DFT results

Formula & Space group & Case & Theory & Remark & Calculated band gap [eV] & experiment \\
\hline
BaSe2 & I4/mcm & on the lattice of CaSe2 & HSE06 & - & 1.73 & - \\
Si$_2$Zr & #139 & - & HSE06 & - & 0.00 & Si2Zr (Cmcm): band gap = 0 eV (metallic, no gap) \\
GaNiTi & #107 & - & HSE06 & - & 0.00 & - \\
AgCuS$_6$Sc$_2$Sn$_2$ & #8 & +2% [100] uniaxial strain & r²SCAN+SOC & - & 1.11 & - \\
CCo$_3$Sc & #221 & - & HSE06 & - & 0.00 & - \\
Al$_2$GaN$_4$Y & #6 & - & MVS & - & 2.85 & - \\
IrRh$_3$ & #221 & +3% [001] uniaxial strain & SCAN & - & 0.00 & - \\
GaLaPd & #12 & - & HSE06 & - & 0.00 & - \\
GaIn$_2$Zr & #139 & - & HSE06 & - & 0.00 & - \\
Ag$_4$KNb$_2$S$_8$Tl & #6 & - & vdW-DF-C09 & - & 1.76 & - \\
Cu$_2$MgSc & #225 & -2% (111) biaxial strain & LDA & - & 0.00 & - \\
GaNiO$_3$ & #194 & -0.5% (11$\bar{2}$0) biaxial strain & HSE06 & doubtful & 0.97 & - \\
AgInZrSe3 & P21/m & - & HSE12 & - & 1.19 & - \\
CsInMo$_2$O$_8$ & #164 & - & HSE06 & - & 5.89 & - \\
α-PbO2-type GeO$_2$ & - & +1.5% (001) biaxial strain & HSE06 & - & 3.80 & unstrained GeO2 (rutile, P42/mnm): band gap = 4.68 eV (10 K, optical absorption) \\
AuHfTi & #164 & keeping the TiNbAu lattice & vdW-DF-cx & - & 0.00 & - \\